First-principles data

At the r2SCAN meta-GGA level, monoclinic aluminum telluride [Cc] shows a V/N of 32.5 Å³/atom.
At the GFN1-xTB (tight binding) level, gamma-silicon nitride [Fd-3m] (under uniaxial strain of +2.4% in the [001] direction) shows a V/N of 9.1 Å³/atom. In the lab, unstrained Si3N4 (P63/m) shows a volume of 10.39 Å³/atom (200 K, diffraction).